First-principles data

L12 TiPd3, (111) plane strained biaxially by +1.5%; SevenNet-l3i5 (machine-learned potential); energy difference ΔE with respect to the unstrained lattice 5.311 meV per atom; ⟨σ∥⟩ (tension positive) 3.602 GPa
monoclinic KRbLaYTe4 in P2/m; DD-RSH-CAM; theoretical minimum direct band gap 2.510 eV
hexagonal ordered Sn0.5Ge0.5 in P-6m2, [0001] axis strained by +1.5%, remaining dimensions unchanged; DFT-PBEsol; N(E) within ~0.2 eV of EF 0.063 states/eV per atom; energy difference ΔE with respect to the unstrained lattice 2.321 meV per atom; applied uniaxial stress (σ > 0 for tension) 1.683 GPa
monoclinic SrPbCdO2Br2 in Cm; SevenNet-l3i5 (machine-learned potential); average volume per atom 24.3 Å³/atom
tetragonal HfCoCuSi2 in I-4m2; DFT-r2SCAN; N(E) within ~0.2 eV of EF 0.637 states/eV per atom
rhombohedral ordered Hg0.4Zn0.6S0.6Se0.4 in R3m; DFT-HSE06 (remark: doubtful: it includes the strain energy of another functional's geometry); enthalpy of formation -0.60 eV atom⁻¹
GaAl4As2N3 in C2, on the lattice of GaAl4P2N3; DFT-PBEsol; theoretical band gap 0.82 eV
triclinic Ti3GeN4O2 in P1; r2SCAN+D3(BJ) (remark: doubtful); effective mass of electrons 2.47 m0
Cs2Rb2BeP2 in R-3m; DFT-HSE06; effective mass of electrons 0.31 m0
orthorhombic ordered Mg0.75Zn0.25O in Cmmm; DFT-r2SCAN; a-axis length 5.959 Å; cell length b 8.430 Å; lattice parameter c 2.985 Å; density 4.481 g/cm³; avg. NN distance rNN 2.096 Å; minimum first-shell coordination distance d_min of Mg 2.083 Å
tetragonal LaNiGe2Sn in I4mm, at the lattice parameters of LaPtGe2Sn; DFT-r2SCAN; N(E) within ~0.2 eV of EF 0.280 states/eV per atom
orthorhombic Ba2Mn4PbGe3 in Amm2; SOGGA; enthalpy of formation -0.13 eV atom⁻¹
MoP2 in C2/m; DFT-r2SCAN; a-axis length 8.478 Å; cell length b 3.170 Å; lattice parameter c 7.491 Å; density 5.970 g/cm³; avg. NN distance rNN 2.391 Å; β (conventional cell) 119.2 deg; vs experiment: c = 7.472 Å (X-ray diffraction, on the paper's own axes)
tetragonal Ba2BeN2 in I4/mmm, +1.5% [100] uniaxial strain; DFT-r2SCAN (remark: doubtful); mean clamped-ion dielectric constant 5.742; n_avg (long-wavelength limit, mean over directions) 2.396
orthorhombic WRuIrCo in Pmmm; mBEEF; theoretical band gap 0.00 eV
orthorhombic GaAlPBi in Pmm2; DFT-HSE06; theoretical band gap 0.39 eV